When C5H5NO3S (space group P21/c) (at 6 GPa) is calculated with HSE03, the computed minimum direct energy gap is 3.900 eV and the harmonic average of the effective mass of holes over crystal directions is 2.526 m0.
We ran HSE06 on MgV2S4 (space group Imm2) (at 4 GPa) and found that its computed minimum direct energy gap is 1.035 eV.
When Tl2GeSe3 (space group P-1) (+0.75% biaxial strain in the (001) plane) is calculated with WC, the computed minimum direct energy gap is 1.330 eV. In experiments on unstrained Tl2GeSe3 (triclinic, P-1), the band gap is 1.7 eV.
We ran WC on Hg3HfSe2Br6 (space group P21/c) and found that its computed minimum direct energy gap is 2.262 eV.
We ran SCAN+rVV10 on PdTe2Br6 (space group P-1) and found that its computed minimum direct energy gap is 1.718 eV.
When CdSnZn2O4 (space group Imm2) is calculated with HSE06+D3(BJ), the computed minimum direct energy gap is 2.111 eV.
We ran HSE12 on C6F4I2 (space group P21/c) (at 0.5 GPa) and found that its computed minimum direct energy gap is 4.402 eV.
We ran DD-RSH-CAM on calcium hafnium oxide (CaHfO3) (space group R-3) and found that its computed minimum direct energy gap is 8.218 eV.
We ran GLLB-SC on Mg2PbH6 (space group P-31m) and found that its computed minimum direct energy gap is 3.076 eV.
When InAlP2 (space group P3m1) is calculated with HSE06@PBE, the computed minimum direct energy gap is 2.155 eV. Measurements on Al0.5In0.5P (alloy, F-43m) find a smallest direct gap of 2.61 eV (film, 6e+17 carriers per cm³, p-type cladding layer in laser structure, photoreflectance).
We ran TPSSh on magnesium scandium selenide (MgSc2Se4) (space group P-42m) and found that its computed minimum direct energy gap is 3.029 eV. In the lab, MgSc2Se4 (Fd-3m) shows a band gap of 2.3 eV (powder, optical absorption).
When Sn2BO3Br (space group P321) is calculated with DD-r2SCANH, the computed minimum direct energy gap is 4.101 eV.
When rocksaline MgWN2 is calculated with r2SCAN, the computed minimum direct energy gap is 1.858 eV.
When 1T-HfS2 (space group P-3m1) is calculated with r2SCAN, the computed minimum direct energy gap is 2.062 eV.
We ran r2SCANh on ilmenite-type CuVO3 (space group R-3) and found that its computed minimum direct energy gap is 1.292 eV.
We ran HSE06 on Sn2Pb2SeTe3 (space group P3m1) and found that its computed minimum direct energy gap is 0.623 eV.
When Au2ScAsSe4 (space group I-4) is calculated with HSE06, the computed minimum direct energy gap is 1.437 eV and the harmonic average of the effective mass of holes over crystal directions is 0.705 m0.
When KAg3CdC6N6 (space group P312) (+0.5% biaxial strain in the (0001) plane) is calculated with PBE0, the computed minimum direct energy gap is 4.327 eV.
We ran HSE06 on Hg2Cd2S3Te (space group Cm) and found that its computed minimum direct energy gap is 0.439 eV.
When PbZn3Te4 (space group I-42m) is calculated with HSE06, the computed minimum direct energy gap is 2.032 eV.
When Cs2PoI6 (space group Fm-3m) (+4.5% biaxial strain in the (110) plane, other dimensions held) is calculated with HSE12, the computed minimum direct energy gap is 2.871 eV.
When Ca3Al3Sn2TaO14 (space group P321) is calculated with HSE06, the computed minimum direct energy gap is 4.840 eV.
When CdBi2S4 (space group R-3m) is calculated with vdW-DF-C09, the computed minimum direct energy gap is 1.001 eV.
When As4Se2S3 (space group C2/c) is calculated with HSE06+D3(BJ), the computed minimum direct energy gap is 1.589 eV and the optical transition energy (median) is 4.740 eV.
We ran HSE06 on Pb5Se4Te (space group R3m) and found that its computed minimum direct energy gap is 1.693 eV.
When Fr4CuBr3 (space group Cmmm) is calculated with SCAN0, the computed minimum direct energy gap is 3.729 eV and the optical transition energy (median) is 9.375 eV.
We ran PBEsol on RaCaScPO6 (space group F-43m) (on the lattice of RaCaScSbO6) and found that its computed minimum direct energy gap is 2.880 eV.
We ran evGW0@r2SCAN on sodium octafluorotantalate (Na3TaF8) (space group C2/c) and found that its computed minimum direct energy gap is 10.08 eV.
When Zn4InAlO7 (space group P63/mmc) (-2.4% uniaxial strain along [1-100], other dimensions held) is calculated with LDA, the computed minimum direct energy gap is 1.438 eV.
We ran HSE06 on Cd3Be2Se4Te (space group R3m) (+2% uniaxial strain along [0001]) and found that its computed minimum direct energy gap is 0.692 eV, its strain energy per atom is 3.002 meV/atom and its uniaxial tensile stress (negative in compression) is 1.930 GPa.
When C5FeO5 (space group C2/c) is calculated with optB88-vdW, the computed minimum direct energy gap is 3.636 eV.
When Ba2Cu2Cd2Te5 (space group P1) (at 0.5 GPa) is calculated with HSE06, the computed minimum direct energy gap is 1.770 eV and the harmonic average of the effective mass of holes over crystal directions is 0.372 m0.